{"formula": "HfTiVSe6", "sg": "Cm", "case": "-3% uniaxial strain along [010]", "xc": "HSE06+D3(BJ)", "calculated band gap [eV]": 0.0}
{"formula": "beta-WSi2", "case": "ε_[0001] = +1%, uniaxial", "xc": "M06-2X", "calculated band gap [eV]": 2.6, "expt.": "WSi2 (hexagonal, P6222): band gap 0.4 eV (film, from temperature dependence of resistivity, resistivity versus temperature)"}
{"formula": "InBiSb2S3Te3", "sg": "Cm, monoclinic", "case": "ordering with Cm symmetry, 100% of pairs unlike", "xc": "PBE0", "calculated band gap [eV]": 1.5}
{"formula": "BiAlO3", "sg": "R3m, rhombohedral", "xc": "HSE06", "calculated band gap [eV]": 4.1}
{"formula": "AuInSe2", "sg": "R-3m, rhombohedral", "xc": "HISS", "calculated band gap [eV]": 0.0}
{"formula": "Fe3Pt4In", "sg": "Pmmm, orthorhombic", "case": "fixed Fe3Pt4Al cell", "xc": "HSE06", "calculated band gap [eV]": 0.0}
{"formula": "higher manganese silicide Mn4Si7", "case": "ε_[001] = -0.8%, uniaxial", "xc": "HISS", "calculated band gap [eV]": 1.6, "expt.": "unstrained Mn4Si7 (P-4c2): band gap 0.6 eV (from intrinsic conduction above 500 C, compositions MnSi1.73 to MnSi1.75)"}
{"formula": "CoCuAl2", "sg": "I4/mmm, tetragonal", "xc": "r2SCAN", "calculated band gap [eV]": 0.0}
{"formula": "andalusite (Al2SiO5)", "case": "shear strain of +3.6% between the [100] and [001] directions", "xc": "HSE06", "calculated band gap [eV]": 6.8, "expt.": "unstrained Al2SiO5 (andalusite, Pnnm): band gap 9.2 eV (300 K, normal-incidence specular reflectance)"}
{"formula": "Mg3Pd4Al", "sg": "I4/mmm, tetragonal", "xc": "SG4", "calculated band gap [eV]": 0.0}
{"formula": "rock-salt BaS", "sg": "Fm-3m", "case": "+2.4% biaxial strain in the (111) plane", "xc": "r2SCAN0", "calculated band gap [eV]": 3.9, "expt.": "unstrained BaS (rock salt, Fm-3m): band gap 3.78 eV (indirect)"}
{"formula": "SnS2", "sg": "P21/c, monoclinic", "xc": "r2SCANh+SOC", "calculated band gap [eV]": 3.1, "expt.": "SnS2 (2H polytype, hexagonal layered, P-3m1): band gap 2.25 eV (single crystal, 300 K, FTIR optical absorption)"}
{"formula": "CaCoCuSi2", "sg": "I-4m2, tetragonal", "xc": "LDA", "calculated band gap [eV]": 0.0}
{"formula": "Ba2UCuO6", "sg": "I4/mmm, tetragonal", "xc": "MS1", "calculated band gap [eV]": 1.3}
{"formula": "Pt3Pd2Cu", "sg": "P-3m1, trigonal", "case": "at 3 gigapascals", "xc": "mBEEF", "calculated band gap [eV]": 0.0}
{"formula": "cubic In2O3", "xc": "HSE06", "calculated band gap [eV]": 2.6, "expt.": "band gap 2.8 eV (cubic, direct)"}
{"formula": "RuCo4Ga3", "sg": "P4/mmm, tetragonal", "xc": "PBEsol+SOC", "calculated band gap [eV]": 0.0}
{"formula": "Fe3Ni5", "sg": "R-3m, rhombohedral", "case": "at 2.5 gigapascals", "xc": "r2SCAN", "calculated band gap [eV]": 0.0}
{"formula": "C4Cl4S3", "sg": "P-1", "case": "at 3 GPa", "xc": "rVV10", "calculated band gap [eV]": 1.3}
{"formula": "Cs2NiTeO6", "sg": "P-3m1, trigonal", "case": "at 16 gigapascals", "xc": "DD-RSH-CAM", "calculated band gap [eV]": 4.8}
{"formula": "Mo3IrN", "sg": "Pm-3m, cubic", "case": "fixed Cr3IrN cell", "xc": "HSE06", "calculated band gap [eV]": 0.0}
{"formula": "Mg4PbP2Bi2", "sg": "P4/mmm, tetragonal", "xc": "r2SCAN", "calculated band gap [eV]": 0.0}
{"formula": "InZrCu4", "sg": "F-43m, cubic", "xc": "HSE06", "calculated band gap [eV]": 0.0}
{"formula": "C4H6N4O3Se2", "sg": "P-1, triclinic", "xc": "DD-RSH-CAM", "calculated band gap [eV]": 6.2}
{"formula": "In5GaSe6", "sg": "Cm", "case": "+2% biaxial strain in the (001) plane", "xc": "LDA", "calculated band gap [eV]": 0.0}
{"formula": "Au5Al3", "sg": "Cmmm", "xc": "HSE06", "calculated band gap [eV]": 0.0}
{"formula": "YPd5Te", "sg": "P4/mmm", "xc": "HSE06", "calculated band gap [eV]": 0.0}
{"formula": "TlAgMnSnCl6", "sg": "R3, rhombohedral", "xc": "PBEsol", "calculated band gap [eV]": 1.6}
{"formula": "CoRh3As4P4", "sg": "P1, triclinic", "xc": "PBEsol", "calculated band gap [eV]": 0.4}
{"formula": "VWO5", "sg": "Cm, monoclinic", "xc": "GAM", "remark": "doubtful: the gap is so narrow that the bands may be crossed or inverted", "calculated band gap [eV]": 0.1}
{"formula": "AgTi7", "sg": "Fm-3m", "xc": "optB86b-vdW", "calculated band gap [eV]": 0.0}
{"formula": "Bi2OS2", "sg": "P4/nmm, tetragonal", "xc": "PBEsol+D3", "calculated band gap [eV]": 0.9, "expt.": "band gap 0.99 eV (tetragonal layered, CeOBiS2 type, powder, diffuse reflectance)"}